Calculated properties

Task: estimate the vdW-DF2 result for Cr1 S1 (space group P6₃/mmc, No. 194) (remark: not the ground state).
Answer: volume 17 Å³/atom
As measured, it has a volume of 14.81 Å³/atom (diffraction).

Task: estimate the HISS result for Ag2Au6BiSb (space group C2).
Answer: volume 19 Å³/atom

Q: What does DFT-r2SCAN give for Rh1 Sn2 (space group Fm3̄m, No. 225)?
A: The volume is 21 Å³/atom.
Experiment gives Rh1 Sn2 (I4/mcm) a volume of 19.37 Å³/atom (diffraction).

Task: estimate the DFT-r2SCAN result for Mn2 Se1 Te1 (space group P3m1, No. 156) (remark: not the ground state).
Answer: volume 29 Å³/atom

Task: estimate the r2SCAN+D3(BJ) result for Te2Se (space group R3m) (at 0.5 GPa).
Answer: volume 30 Å³/atom

Q: What does DFT-HSE06 give for Cd2 In1 O6 Sb1 (space group R3, No. 146)?
A: The volume is 13 Å³/atom.

Q: What does BEEF-vdW give for C2 Mo1 Ti2 (space group P6̄m2, No. 187)?
A: The volume is 12 Å³/atom.

Task: estimate the SevenNet-l3i5 (machine-learned potential) result for Cu1 O2 Pt1 (space group P2/m, No. 10).
Answer: volume 12 Å³/atom

Task: estimate the TPSSh result for Cd1 H6 Sr2 (space group I4/mmm, No. 139).
Answer: volume 13 Å³/atom

Q: What does PET-OMat-S (machine-learned potential) give for Se1 Sn1 (space group I4/m, No. 87) (+1.6% biaxial strain in the (001) plane)?
A: The volume is 37 Å³/atom.
Experiment gives unstrained Se1 Sn1 (Fm-3m) a volume of 27.27 Å³/atom (diffraction).

Task: estimate the DFT-PBEsol result for Ge3 Ru4 Si3 (space group C222, No. 21).
Answer: volume 14 Å³/atom

Q: What does DFT-PBEsol give for Hf5 Se8 Zr1 (space group P1, No. 1) (+1% uniaxial strain along [001])?
A: The volume is 21 Å³/atom.